r2SCAN predicts that HfIn2ZnO6 (R3, rhombohedral) has an electron band mass of 0.30 mₑ.

PBEsol gives CdZn7Se2Te6 (Pmm2) (-1.6% biaxial strain in the (010) plane) a calculated minimum direct band gap of 0.874 eV.

PET-OMat-S (machine-learned potential) gives SrMnF6 (R-3m) a Voigt–Reuss–Hill shear modulus of 15.18 GPa, a Hill Young's modulus EH of 41.65 GPa, an elastic tensor component C11 of 66.84 GPa, an elastic tensor component C12 of 49.49 GPa, an elastic tensor component C13 of 35.34 GPa and an elastic tensor component C33 of 119.7 GPa.

r2SCAN predicts that TaTiCN (P31m, trigonal) has a formation energy per atom of -0.84 eV/atom.

r2SCAN gives Al4InNAs4 (R3m, rhombohedral) a lowest optical phonon frequency at Γ (imaginary shown as negative) of 46.76 cm⁻¹.

HSE06 gives SnSi5 (P3m1, trigonal) (+3% biaxial strain in the (0001) plane) a V/N of 23.3 Å^3/atom.

HSE06+D3 predicts that SeO2 (Pmc2_1, orthorhombic) (+2% uniaxial strain along [010]) has a V/N of 15.0 Å^3/atom. In the lab, unstrained SeO2 (P42/mbc) shows a volume of 14.75 Å³/atom (286 K, diffraction).

r2SCAN predicts that BaLiBO3 (C2/m, monoclinic) has a lowest optical phonon frequency at Γ (imaginary shown as negative) of -165.0 cm⁻¹, an average high-frequency dielectric constant of 3.112 and a long-wavelength refractive index n∞ averaged over polarisation directions of 1.764.

HSE06 predicts that TaYN2O (Ima2, orthorhombic) has a calculated energy gap of 1.92 eV. Experiment gives TaYN2O (alloy, Pnma) a band gap of 2.1 eV (diffuse reflectance).

BEEF-vdW gives PtZr2Si2 (Immm, orthorhombic) a N(E) within ~0.4 eV of EF of 0.573 states/eV per atom.

PET-MAD-S 1.6 (machine-learned potential) predicts that BaCaCu2Zn2 (P-3m1) has a Voigt–Reuss–Hill shear modulus of 13.57 GPa, a Hill Young's modulus EH of 37.00 GPa, an elastic tensor component C11 of 71.91 GPa, an elastic tensor component C12 of 43.45 GPa, an elastic tensor component C13 of 38.52 GPa and an elastic tensor component C33 of 43.99 GPa.

r2SCAN predicts that MgZn3Ge2O8 (R-3m) has an electron band mass of 0.28 mₑ.

HSE06 predicts that PtAgKF6 (P312, trigonal) has a calculated energy gap of 4.12 eV.

OFR2 predicts that LaRh2GaGe (I4mm) has a N(E) within ~0.2 eV of EF of 0.486 states/eV per atom.

PBEsol predicts that ordered In0.5Ga0.5BP2 (Amm2, orthorhombic) has a bulk modulus of 107 GPa.

r2SCAN predicts that In3ZnAg4La2 (Amm2, orthorhombic) (+4.5% shear strain between [100] and [010]) (remark: without LO-TO splitting) has an ω_max(Γ) of 218 cm⁻¹.